Simulation summary

DFT-PBEsol gives SnGe2SeTe2 (space group P3m1) (-1.5% biaxial strain in the (0001) plane) a volume of 25.8 Å³ per atom.
DFT (LDA) predicts that PbCd₄S₄Se (space group I4̄m2, No. 119) (-1.5% biaxial strain in the (100) plane) has a volume of 26.1 Å³ per atom.
DFT-r2SCAN predicts that YSc2Ga2N5 (space group R-3m) has a volume of 11.2 Å³ per atom.
WC gives Ni₂PdIn₃ (space group Cmmm, No. 65) (+1% biaxial strain in the (001) plane) a volume of 18.4 Å³ per atom.
DFT (LDA) predicts that vacancy-ordered double perovskite cesium hexachlorotellurate (-1.5% uniaxial strain along [110]) has a volume of 28.5 Å³ per atom. As measured, unstrained Cs2TeCl6 (Fm-3m) has a volume of 31.65 Å³/atom (diffraction).
DFT-PBE predicts that K3RbSeTe4 (space group Imm2) has a volume of 43.4 Å³ per atom.
DFT-PBE predicts that ScGaAl2O6 (space group R3) has a volume of 9.8 Å³ per atom.
DFT-r2SCAN predicts that IGZO (InGaZnO₄) (space group R3m, No. 160) (-1.5% biaxial strain in the (0001) plane) has a volume of 11.5 Å³ per atom.
MEAM (force field) gives Fe2CoNi (space group P4mm) (+1.5% uniaxial strain along [110]) a volume of 11.6 Å³ per atom.
DFT-PBEsol gives SiGe (space group P3m1) a volume of 21.3 Å³ per atom.
PBE+D3(BJ) predicts that WMoP₂I₂ (space group P6̄m2, No. 187) (at 6 GPa) has a volume of 18.3 Å³ per atom.
DFT-PBEsol predicts that Ni₄TiZrSi₄ (space group Cmmm, No. 65) has a volume of 13.1 Å³ per atom.
DFT-PBE predicts that WMoO₆ (space group Amm2, No. 38) (+2% biaxial strain in the (001) plane) has a volume of 14.8 Å³ per atom.
optB88-vdW predicts that AlTaN2O (space group Fmmm) has a volume of 12.2 Å³ per atom.
DFT (LDA) gives NaAgSe (space group P4/nmm, No. 129) a volume of 21.9 Å³ per atom.
DFT-PBEsol gives HfTiO4 (space group Pmn21) (+2.25% biaxial strain in the (001) plane) a volume of 18.7 Å³ per atom.
DFT-PBE gives Bi₄AsO₄Br (space group C2/m, No. 12) a volume of 20.1 Å³ per atom.
AM05 gives ferroelectric orthorhombic zirconium dioxide a volume of 11.3 Å³ per atom. Experimentally, it has a volume of 11.28 Å³/atom (diffraction).
SevenNet-l3i5 (machine-learned potential) predicts that PbTiO₂S (space group P4mm, No. 99) has a volume of 17.2 Å³ per atom.
rigid-ion Morse (force field) predicts that barium tin oxide (BaSnO₃) (space group P6₃/mmc, No. 194) has a volume of 14.7 Å³ per atom. Experiment gives BaSnO3 (Pm-3m) a volume of 13.87 Å³/atom (diffraction).
DFT-PBE predicts that IrNi₃Si₈ (space group Cmmm, No. 65) has a volume of 14.1 Å³ per atom.
DFT-PBEsol predicts that PtAg3 (space group Pm-3m) has a volume of 16.1 Å³ per atom.
DFT-PBE gives Hf₉Co₂As₄ (space group P4/mbm, No. 127) a volume of 18.3 Å³ per atom.
optB88-vdW predicts that PbCdI₄ (space group P4/mmm, No. 123) has a volume of 39.0 Å³ per atom.